rVV10 predicts that SnZnTiTe$_{4}$ (R3m) has a V/N of 30.5 Å^3/atom.
DFT (PBE) gives Cs$_{2}$PbZnBr$_{6}$ (P4/mmm) (under 1.5 GPa) a V/N of 35.3 Å^3/atom.
Experimentally, unstrained ZrCl3 (C2/m) has a volume of 40.84 Å³/atom (diffraction). PBE+D3(BJ) predicts that ZrCl3 (P63/mcm) (-2.4% biaxial strain in the (10-10) plane) has a V/N of 24.9 Å^3/atom.
DFT (LDA) gives Mg$_{3}$ZnO$_{4}$ (R-3m) a V/N of 9.3 Å^3/atom.
rev-vdW-DF2 gives CuSnO$_{2}$ (P4mm) (+1% (001) biaxial strain) a V/N of 15.9 Å^3/atom.
In experiments on SrF2 (Fm-3m) at ambient pressure, the volume is 15.54 Å³/atom (diffraction). DFT (r2SCAN) predicts that cubic SrF$_{2}$ (under 6 GPa) has a V/N of 15.2 Å^3/atom.
Experiment gives Rh (Fm-3m) a volume of 13.75 Å³/atom (diffraction). DFT (PBEsol) gives hcp Rh (P63/mmc) a V/N of 13.5 Å^3/atom.
PBE+U gives Eu$_{2}$Cu$_{9}$Co$_{3}$As$_{7}$ (P-6) a V/N of 15.3 Å^3/atom.
LAK gives TiW$_{2}$NbC$_{4}$ (Pmm2) (under 15 GPa) a V/N of 10.6 Å^3/atom.
PBEsol+D3 predicts that CdHgSTe (R3m) has a V/N of 28.8 Å^3/atom.
PBE+D3 predicts that stannite Cu$_{2}$CdSnS$_{4}$ has a V/N of 21.4 Å^3/atom.
DFT (r2SCAN) gives ThInTe (P4/nmm) a V/N of 29.8 Å^3/atom.
DFT (LDA) predicts that CdZnSSe (P3m1) (-1.6% axial strain in the [0001] direction) has a V/N of 22.8 Å^3/atom.
MACE-MPA-0 (machine-learned potential) gives Fe4GeSi3 (R3) (+2% biaxial strain in the (0001) plane) a V/N of 11.6 Å^3/atom.
In the lab, unstrained Tm (P63/mmc) shows a volume of 30.27 Å³/atom (diffraction). DFT (LDA) gives hexagonal close-packed Tm (-3% (0001) biaxial strain) a V/N of 26.7 Å^3/atom.
PET-OMat-S (machine-learned potential) predicts that GaAlAs2 (P3m1) (+1.5% biaxial strain in the (0001) plane) has a V/N of 24.2 Å^3/atom.